DFT results

TiTaO$_4$ (P-42$_1$m), -2.25% (001) biaxial strain; r2SCAN; maximum local spin moment 0.814 Bohr magnetons; ΔE vs. the undeformed cell 13.88 meV per atom; direction-averaged in-plane stress σ$_{ip}$ (positive for tension) -8.552 GPa
GaCl$_3$, sheet; PW91; electron affinity (EA) 4.12 eV
β-NbRu; PET-OMat-S (machine-learned potential); mean atomic volume 16.1 Å³ per atom; vs expt.: volume = 16.14 Å³/atom (diffraction)
MnFe$_2$Ni$_9$ (P-3m1), uniaxial strain ∥ [11-20]: +1.5%; PET-OMat-S (machine-learned potential); ΔE vs. the undeformed cell 1.803 meV per atom; uniaxial normal stress (compression negative) 3.386 GPa
Mg4As2O9 (P-3c1), P-3c1 order with 50% unlike pairs; MACE-MPA-0 (machine-learned potential); mean atomic volume 10.2 Å³ per atom
TaReTe$_4$ (P-3m1), P = 6 GPa; LDA; electronic density of states near the Fermi level (within about 0.4 eV) 0.777 states/eV per atom
AuAlSe$_2$ (Pmn2$_1$); PBE+D3(BJ); mean atomic volume 23.3 Å³ per atom
NaRuO$_2$ (R-3m); RPBE; net magnetization 0.25 μ_B/atom
Ag$_3$Co$_3$Sn$_2$ (R3m), spin-paired calculation; LDA (remark: doubtful: it includes the strain energy of another functional's geometry); energy relative to the ferromagnetically initialized state -12.32 meV per Co atom
Y$_3$Sc$_2$InN$_6$ (P3m1); PBEsol; m$_e$* 0.33 m₀
SnPbCd2Zn4Te8 (Pm), +2.4% biaxial strain in the (010) plane; r2SCAN; computed minimum vertical band gap 1.636 eV
wurtzite InN, +1.5% (0001) biaxial strain; PBEsol (remark: without LO-TO splitting); highest Γ-point phonon frequency 546 cm-1; vs expt.: InN (F-43m): highest zone-centre phonon = 457 cm⁻¹ (film, Raman scattering)
Ge$_7$Si (P3m1); PET-MAD-S 1.6 (machine-learned potential); heat of formation 0.01 eV per atom
NiV$_2$ (Fm-3m); PET-OMat-S (machine-learned potential); heat of formation 0.45 eV per atom
defect chalcopyrite CdGa2Se4 (I-4), +2% biaxial strain in the (110) plane, other dimensions held; HSE06@PBE; computed energy gap 2.11 eV; vs expt.: unstrained CdGa2Se4 (I-4): band gap = 2.43 eV
RbI (P63/mmc), at 1 GPa, started as P63/mmc; TPSS; computed minimum vertical band gap 4.309 eV; vs expt.: RbI (Fm-3m) at ambient pressure: band gap = 6.37 eV
CaBiI (Fmmm), P = 4 GPa; PBE; length of lattice vector a 6.741 Å; b lattice parameter 9.525 Å; lattice parameter c 11.51 Å; density ρ 6.760 g cm⁻³; average distance from each atom to its closest neighbor 3.095 Å; minimum distance from Bi to its nearest neighbors 3.103 Å
Al (Fm-3m), at 8 GPa; LDA; electronic density of states near the Fermi level (within about 0.2 eV) 0.369 states/eV per atom; mean Fermi speed 14.75 10⁵ m/s; direction-averaged Drude plasma frequency 12.49 eV; product of resistivity and electron mean free path, averaged over directions 4.971 10⁻¹⁶ Ω m²; vs expt.: Al (Fm-3m) at ambient pressure: plasma energy = 15.2 eV (from fit of measured dielectric function to free-electron model, optical), product of resistivity and mean free path = 7.6 10⁻¹⁶ Ω m² (single crystal, by Fuchs' model, residual resistivity against thickness)
LiInO2 (I41/amd), -2% uniaxial strain along [001]; PET-OMAD-S (machine-learned potential); ΔE vs. the undeformed cell 1.026 meV per atom; uniaxial normal stress (compression negative) -1.362 GPa
TaWSe4 (P-3m1); rSCAN (remark: doubtful: it includes the strain energy of another functional's geometry); heat of formation -0.76 eV per atom
L10 CoFe, P = 7.5 GPa; PBE+D2 (remark: doubtful); mean Fermi speed 3.575 10⁵ m/s
ScBN$_2$ (P3m1); PET-OMAD-S (machine-learned potential) (remark: without LO-TO splitting); highest Γ-point phonon frequency 1041 cm-1
BeTeO$_4$ (I-4); MACE-MPA-0 (machine-learned potential); lowest zone-center optical phonon frequency (negative if imaginary) 164.6 cm-1
Ba$_2$YPaO$_6$ (Fm-3m), P = 5 GPa; r2SCAN; mean atomic volume 16.4 Å³ per atom